First-principles data

We ran LDA on CO2 (space group No. 136) and found that its computed bandgap energy is 7.1 eV. We ran r2SCAN on Sr2CrNbO6 (space group No. 12) (NM calculation) and found that its computed bandgap energy is 0.0 eV. When Sr2CrNbO6 (Fm-3m) is measured, the band gap is 2.36 eV (diffuse reflectance).